DFT results

Crystal	Space group	Functional	Cell volume per atom [Å³/atom]	expt.
orthorhombic CaGePb	Cmcm	DFT-r2SCAN	27.5	-
InGeAsS	P63mc	r2SCAN+rVV10	25.1	-
orthorhombic CoLa	Cmcm	DFT-r2SCAN	25.2	-
monoclinic Ag4I4S18W9	C2	r2SCAN+rVV10	22.7	-
Hf4TaC5	R-3m	DFT-r2SCAN	12.2	-
hexagonal B6ErHfHo	P6mm	r2SCAN+rVV10	11.0	-
trigonal Ba8O24Ta4Ti3	P-3m1	DFT-r2SCAN	13.7	-
hexagonal AcNi5	P6/mmm	DFT-r2SCAN	14.6	-
monoclinic Ca7GeSb16Zn16	C2/m	HSEsol	24.6	-
tetragonal CdGeN2	I-42d	DFT-HSE06	13.0	-
cubic Mg24Tb5	I-43m	DFT-r2SCAN	24.6	-
hexagonal STi	P-6m2	DFT-r2SCAN	14.8	STi (R-3m): volume 14.86 Å³/atom (diffraction)
tetragonal CaSb4TeY4	P4/nmm	DFT-r2SCAN	30.4	-
orthorhombic Fe3Ge2O8	Cmce	DFT-HSE06	10.9	Fe3Ge2O8 (P21/c): volume 11.06 Å³/atom (diffraction)
orthorhombic AlCo4Fe6Mn	Pmma	DFT-r2SCAN	11.8	-
triclinic Cu2GeS2Te2Zn	P1	r2SCAN+rVV10	22.2	-